First-principles data

At the PET-OMat-S (machine-learned potential) level, intermetallic PdCoIn₄ in P4/mmm shows a modulus of rigidity (Hill average) of 19.54 GPa, a VRH-averaged elastic modulus E of 54.12 GPa, a stiffness matrix element C11 of 107.6 GPa, a stiffness matrix element C12 of 65.81 GPa, a stiffness matrix element C13 of 65.85 GPa and a stiffness matrix element C33 of 95.06 GPa.
According to PET-OMat-S (machine-learned potential), intermetallic SrAl₆ in P4/mmm has a volume of 22.1 A^3/atom.
According to HSE06, wurtzite TeZn in P6₃mc ((112̄0) in-plane biaxial strain of +3%, no out-of-plane cell relaxation) has a calculated band-gap energy of 1.76 eV. In the lab, TeZn (P63mc) shows a band gap of 2.3 eV (nanostructure, micro-photoluminescence of single nanowires at room temperature).
At the rVV10 level, C₆H₆N₂O₂ in Pna2₁ (under 2 GPa) shows a lowest optical phonon frequency at Γ (imaginary shown as negative) of 26.96 cm^-1.
At the LDA level, NaAgF₃ (sodium silver fluoride) in Pm3̄m (remark: doubtful: it includes the strain energy of another functional's geometry) shows a formation energy from the elements of -1.82 eV/atom.
At the SevenNet-0 (machine-learned potential) level, intermetallic ScCoZn in Imma (biaxially strained by +1% in the (100) plane) shows a volume of 15.2 A^3/atom.
At the TASK level, Sr₂CrTaO₆ (strontium chromium tantalum oxide) in I4/m (remark: not the ground state) shows a calculated band-gap energy of 2.02 eV.
According to PBEsol, MgSc₂SnO₆ (magnesium scandium tin oxide) in R3 has a stiffness matrix element C33 of 238.4 GPa, a stiffness matrix element C44 of 78.57 GPa, a Poisson's ratio (Hill) of 0.297, an isotropic aggregate V_P of 7.531 km/s, a transverse acoustic velocity v_T in polycrystalline form of 4.043 km/s and a Debye temperature Θ_D from the average sound velocity of 595.9 K.
At the vdW-DF-cx level, Cs₂MnF₆ (cesium manganese fluoride) in P3̄m1 (biaxially strained by +2% in the (0001) plane) shows a net magnetization of 0.33 μB/atom.
At the evGW0@PBEsol level, Ca₂CdMgP₄Sr₂ in Cm (+1% axial strain in the [100] direction) shows a calculated E_g^dir of 2.068 eV.
According to LDA, F₄HTl₅ in C2/m (fixed Cs₅HF₄ cell) has a calculated E_g^dir of 1.825 eV.
According to r2SCAN, PoY in R3̄m has a calculated band-gap energy of 0.00 eV.
According to r2SCAN, In4AlN5 in Cm (-0.5% biaxial strain in the (001) plane) has a distance from indium to the furthest atom in its first coordination sphere of 2.188 Å and a strain along the (001) plane normal of 0.524 %.
At the PBEsol level, La₃YSc₂O₉ (lanthanum yttrium scandium oxide) in P3m1 shows a volume of 13.8 A^3/atom.
According to GFN1-xTB (tight binding), AlAs₇B₆ in R3 has a volume of 14.1 A^3/atom.
At the MACE-MPA-0 (machine-learned potential) level, Cu₂CdHfSe₄ (copper cadmium hafnium selenide) in I4̄2m (-0.5% axial strain in the [001] direction) shows an energy difference ΔE with respect to the unstrained lattice of 0.060 meV/atom and a σ (uniaxial, tension positive) of -0.148 GPa.
According to PBEsol, KCdInCl₆ (potassium cadmium indium chloride) in P312 has a formation energy from the elements of -1.36 eV/atom.
According to RPA@r2SCAN, AuF₆P in Fm3̄m (remark: doubtful: it includes the strain energy of another functional's geometry) has a formation energy from the elements of -2.02 eV/atom.
At the r2SCAN level, C₃Ge₃Si₈Sn₂ in Pm (under 4.5 GPa) shows a distance from tin to the furthest atom in its first coordination sphere of 2.572 Å and a relative volume variation of -4.013 %.
According to r2SCAN, intermetallic NbFe₂Ni₅ in I4/mmm has a transverse acoustic velocity v_T in polycrystalline form of 3.042 km/s and a Debye temperature Θ_D from the average sound velocity of 446.9 K.
At the PBEsol+DMFT level, Ca₂VO₄ (calcium vanadium oxide) in I4/mmm shows a largest screened d-shell local moment in the paramagnetic phase of 0.637 μB, a largest unscreened (instantaneous) d-shell local moment of 1.573 μB and a mass enhancement m*/m of 2.022.
At the LAK level, C₄GeSi₇ in P3m1 (remark: doubtful: it includes the strain energy of another functional's geometry) shows a formation energy from the elements of 0.72 eV/atom.
At the AM05 level, PbMnWO₆ (lead manganese tungsten oxide) in P312 (spin-parallel state) shows a net magnetization of 0.33 μB/atom.
At the Stillinger-Weber (force field) level, STe₂Zn₃ in P3m1 (+0.5% axial strain in the [11̄00] direction) shows an energy difference ΔE with respect to the unstrained lattice of 0.202 meV/atom and a σ (uniaxial, tension positive) of 0.496 GPa.
According to HSE06, C₂NZr₆ in P3̄1m (remark: without LO-TO splitting) has an ω_max(Γ) of 594 cm^-1.
According to PBEsol, BiOPSr₄ in I4mm has a volume of 28.7 A^3/atom.
According to r2SCAN+SOC, CoCuAs (cobalt copper arsenide) in P4/nmm has an electronic density of states near the Fermi level (within about 0.2 eV) of 0.577 states/eV per atom, a largest atomic spin magnetic moment of 0.642 μB and a largest orbital moment magnitude on any atom of 0.007 μB.
At the QSGW level, AlAsSSe3 in P1 shows a calculated E_g^dir of 3.075 eV.
According to rVV10, InSnCrCl₆ (indium tin chromium chloride) in P3 (under +1.5% shear between [11̄00] and [112̄0]) (remark: doubtful) has a conduction-band effective mass of 1.71 m_e.
According to evGW0@r2SCAN, Al₃BGaP₅ in R3m has a calculated band-gap energy of 2.07 eV.
At the DD-r2SCANH level, F₅H₂NTe in P2₁ shows a calculated band-gap energy of 6.98 eV.
At the r2SCAN level, S₅SeTeZn₇ in R3m (uniaxial ε_[0001] = +1.5%, ε_⊥ = 0) shows an energy difference ΔE with respect to the unstrained lattice of 1.781 meV/atom and a σ (uniaxial, tension positive) of 2.026 GPa.